Calculated properties

HISS gives a neutral vacant selenium site (site 6 of 7) in trigonal Ga₇InSe₇Te (P3m1, No. 156) (supercell of 48 atoms) a calculated largest eigenvalue gap in the neighborhood of the Fermi level of 0.726 eV and a calculated E_LUMO − E_HOMO of 0.726 eV.
DD-PBE0 predicts that a neutral vacant oxygen site in rhombohedral FHNiO (R3m, No. 160) (supercell of 28 atoms) has a calculated largest eigenvalue gap in the neighborhood of the Fermi level of 5.048 eV, a calculated E_LUMO − E_HOMO of 5.048 eV, a total spin magnetic moment of the cell of 14 μ_B and a largest single-site spin moment (m_max) of 1.757 μ_B.
RS-DDH+SOC gives a neutral Ge-on-Ca antisite in BaCaGeS4 (P21/m) (56-atom cell) a calculated largest eigenvalue gap in the neighborhood of the Fermi level of 3.865 eV and a calculated E_LUMO − E_HOMO of 3.865 eV.
optB88-vdW gives cubic AlIrMgZr (F-43m, No. 216) a calculated largest eigenvalue gap in the neighborhood of the Fermi level of 0.934 eV and a calculated E_LUMO − E_HOMO of 0.934 eV.
HSE06 predicts that sodium at the germanium position in rhombohedral GeSb₂Te₄ (R3m, No. 160) (sublattice concentration 1/7) (remark: doubtful) has a calculated largest eigenvalue gap in the neighborhood of the Fermi level of 0.429 eV and a calculated E_LUMO − E_HOMO of 0.000 eV.
B3PW91 gives defect chalcopyrite Al₂Te₄Zn a calculated largest eigenvalue gap in the neighborhood of the Fermi level of 2.886 eV and a calculated E_LUMO − E_HOMO of 2.886 eV.
LDA+U gives copper at the magnesium position in wolframite-type MgO₄W (P2/c, No. 13) (sublattice concentration 1/4) a calculated largest eigenvalue gap in the neighborhood of the Fermi level of 1.326 eV and a calculated E_LUMO − E_HOMO of 1.225 eV. Experiment gives undoped MgO4W (wolframite, monoclinic, P2/c) a band gap of 4.06 eV.
r2SCAN gives NaAlP2S6 (Fdd2) a calculated largest eigenvalue gap in the neighborhood of the Fermi level of 3.057 eV and a calculated E_LUMO − E_HOMO of 3.057 eV.
TASK predicts that a neutral oxygen interstitial in murdochite-type Mg₆MnO₈ (supercell of 30 atoms) has a calculated largest eigenvalue gap in the neighborhood of the Fermi level of 1.864 eV and a calculated E_LUMO − E_HOMO of 1.864 eV.
HSE06 predicts that zinc at the aluminum position in orthorhombic AlAs₄Ga₂In (Amm2, No. 38) (sublattice concentration 1/4) has a calculated largest eigenvalue gap in the neighborhood of the Fermi level of 1.122 eV and a calculated E_LUMO − E_HOMO of 0.000 eV.
r²SCAN0 predicts that magnesium at the zirconium position in monoclinic S₃Zr (P2₁/m, No. 11) (sublattice concentration 1/8) (remark: doubtful) has a calculated largest eigenvalue gap in the neighborhood of the Fermi level of 2.015 eV. In the lab, undoped S3Zr (monoclinic, P21/m) shows an optical gap of 2.17 eV (single crystal, optical transmission).
PBE0-1/3 gives antimony at the bismuth position in double perovskite Bi₂MnNiO₆ (P2₁/c, No. 14) (sublattice concentration 1/8) a calculated largest eigenvalue gap in the neighborhood of the Fermi level of 3.423 eV, a calculated E_LUMO − E_HOMO of 3.423 eV, a total spin magnetic moment of the cell of 20 μ_B and a largest single-site spin moment (m_max) of 2.843 μ_B.
PBEsol predicts that Bi substituting for Rh in MgRhF6 (R-3) (1 in 4) (remark: doubtful: the moment doesn't fit the electron count, so bands are partly filled on this k-mesh) has a calculated largest eigenvalue gap in the neighborhood of the Fermi level of 1.779 eV and a calculated E_LUMO − E_HOMO of 0.000 eV.
HSE06 predicts that Mg2Cd3SSe4 (Imm2) has a calculated largest eigenvalue gap in the neighborhood of the Fermi level of 2.309 eV and a calculated E_LUMO − E_HOMO of 2.309 eV.
DSH predicts that triclinic CaCrO₇P₂ (P-1, No. 2) (remark: not the ground state) has a calculated largest eigenvalue gap in the neighborhood of the Fermi level of 6.792 eV, a calculated E_LUMO − E_HOMO of 6.792 eV and a largest single-site spin moment (m_max) of 3.385 μ_B.
r2SCAN gives Zr substituting for Ti in Ba2TiO4 (P21/c) (1 in 4) a calculated largest eigenvalue gap in the neighborhood of the Fermi level of 4.669 eV and a calculated E_LUMO − E_HOMO of 4.669 eV.